First-principles data

1. BaAu2InBi(100) slab (I-4m2), 4.7 Å slab: r2SCAN+D3(BJ)-ATM+SOC (remark: doubtful) near-Fermi-level density of states (DOS, window half-width ≈ 0.2 eV) 0.663 states/eV per atom
2. SrPt2Zn3 (P6/mmm), strontium-site lanthanum, 1 out of 6: AM05 (remark: doubtful: it includes the strain energy of another functional's geometry) substitution energy -0.51 eV
3. Sc2S3 (C2/c), (010) surface, 16.3 Å film: r2SCAN electron affinity χ 4.34 eV
4. TiTa2Ru6Al3 (P-3m1), W substituting for Ta, 25% W: LDA near-Fermi-level density of states (DOS, window half-width ≈ 0.4 eV) 0.362 states/eV per atom
5. In3Al3P2Sb4 (P1), neutral antimony vacancy (site 3 of 4), 24-atom host supercell: optB88-vdW theoretical ε(lowest unoccupied) − ε(highest occupied) 0.000 eV
6. MnP-type nickel monosilicide(001) slab, 8.3 Å slab: vdW-DF2 near-Fermi-level density of states (DOS, window half-width ≈ 0.2 eV) 0.507 states/eV per atom
7. EuHg (Pm-3m), (110) surface, 13.4 Å film: PBEsol (remark: doubtful) near-Fermi-level density of states (DOS, window half-width ≈ 0.2 eV) 1.495 states/eV per atom
8. TiGaF5 (C2/c), neutral Ga vacancy, 28-atom cell: DD-PBE0 (remark: doubtful) theoretical largest gap near E_F 3.420 eV
9. AcFI2, iodine-site bromine in a sheet, 1 out of 18: HISS ionization energy 7.79 eV
10. Cs2AuH5 (I4mm), (100) surface, 12.4 Å film: HSEsol (remark: doubtful: it includes the strain energy of another functional's geometry) surface formation energy 0.15 J m-2
11. Ir2PdGa3 (P4/mmm): r2SCAN+SOC (remark: doubtful: it includes the strain energy of another functional's geometry) enthalpy of formation -0.46 eV/atom
12. IrSn3Pb (Aem2): r2SCAN average volume per atom 24.2 Å^3/atom
13. InSnBi(11-20) slab (P3m1), 5.1 Å slab: r2SCAN near-Fermi-level density of states (DOS, window half-width ≈ 0.2 eV) 0.201 states/eV per atom
14. NbMoS2Se2 (C2/m), 2D sheet, thickness 1 layer: LDA theoretical energy gap 0.00 eV
15. HfNi2Si2 (I4/mmm), hafnium-site gold, 1 out of 5: r2SCAN unit-cell edge length a 3.738 Å, c lattice constant 9.609 Å, mean dopant-site bond length (CN = 16) 2.967 Å, per-atom volume change ΔV/V_0 0.633 %
16. Zr3RhCu2Al3 (P-62m), aluminum-site gallium, 16.7% Ga doping: PBEsol near-Fermi-level density of states (DOS, window half-width ≈ 0.4 eV) 0.758 states/eV per atom
17. CsRb2Au3SbAs (R3m): HSE06 modulus of rigidity (Hill average) 7.47 GPa, aggregate Young's modulus Y (VRH) 19.65 GPa, mixing enthalpy with respect to R-3m CsRb2Au3As2 and R-3m CsRb2Au3Sb2 1.734 meV/atom, ν_VRH 0.316, v_L (polycrystal) 2.037 km s⁻¹, transverse wave speed c_T in a polycrystalline solid 1.056 km s⁻¹
18. TlLaIn2Cl6 (R3): HSE06+BSE (remark: doubtful) binding energy of the lowest Q = 0 exciton 1.002 eV, lowest bright exciton energy 3.356 eV, E_onset (α = 10 μm⁻¹) 3.414 eV, reflectance at 589 nm 13.69 %, refractive index at 589 nm 2.175
19. Mo3Co2PtAl2 (Pm), neutral aluminum vacancy (12-fold site), 32-atom host supercell: PBEsol near-Fermi-level density of states (DOS, window half-width ≈ 0.4 eV) 0.962 states/eV per atom, degree of spin polarisation around E_F -8.32 %, net μ_spin per cell 2.056 μB, largest local magnetic moment (spin contribution) 0.721 μB
20. Pb8Se3S3Te2 (F222): r2SCAN (remark: doubtful) conduction-band effective mass 0.17 m₀
21. GaAl3Sb4 (Pmm2), antimony-site arsenic (next to 3 Al and 1 Ga), 1 out of 16: HSE06 theoretical largest gap near E_F 1.421 eV, theoretical ε(lowest unoccupied) − ε(highest occupied) 1.421 eV
22. HfZrTi3N5 (R3m), neutral titanium-on-hafnium antisite, 40-atom supercell, referenced to the pure elements: r2SCAN+D3(BJ)-ATM+SOC (remark: doubtful: it includes the strain energy of another functional's geometry) ΔE_f -0.12 eV
23. alabandite (manganese monosulfide): MS-PBEl average volume per atom 18.0 Å^3/atom [lab value: volume = 17.82 Å³/atom (diffraction)]
24. Zr4ZnInC2 (P-6m2), (11-20) surface, 6.6 Å film: PBEsol work function φ 3.12 eV
25. OsTe2 (Pnnm), (010) surface, 6.4 Å film: N12 surface formation energy 1.02 J m-2
26. Sc3MnNi6Cu6 (R3): r2SCAN ρ 7.310 g/cm^3, avg. NN distance r_NN 2.436 Å, unit-cell edge length a 7.020 Å, c lattice constant 14.74 Å, Sc–neighbour distance averaged over the 12 closest atoms 2.706 Å, Mn–neighbour distance averaged over the 12 closest atoms 2.611 Å
27. π-Mg3FeAl9Si5, aluminum-site cadmium (3-fold site), 1 out of 18: vdW-DF3-opt1 near-Fermi-level density of states (DOS, window half-width ≈ 0.4 eV) 0.236 states/eV per atom
28. Ti2VMo5 (I4/mmm), Nb substituting for V, 1 in 4: r2SCAN unit-cell edge length a 6.275 Å, c lattice constant 6.255 Å, mean dopant-site bond length (CN = 8) 2.754 Å, per-atom volume change ΔV/V_0 0.980 %
29. HfWRuC (P-6m2), neutral H interstitial, 32-atom cell, from the pure elements: PBEsol ΔE_f -0.63 eV
30. Pt2CuAl(100) slab (I4/mmm), 4.0 Å slab: r2SCAN avg. NN distance r_NN 2.542 Å, slab thickness between the outermost nuclei 2.259 Å, minimum distance between any two atoms 2.524 Å
31. LaFeCN(100) slab (P4/nmm), 5.4 Å slab: MS1 magnetization M 0.54 Bohr magnetons per atom
32. lead(IV) oxide (Pnma), lead-site iron, 1 out of 8: HSE06 near-Fermi-level density of states (DOS, window half-width ≈ 0.4 eV) 0.079 states/eV per atom, degree of spin polarisation around E_F 8.08 %, net μ_spin per cell 2.983 μB, largest local magnetic moment (spin contribution) 2.413 μB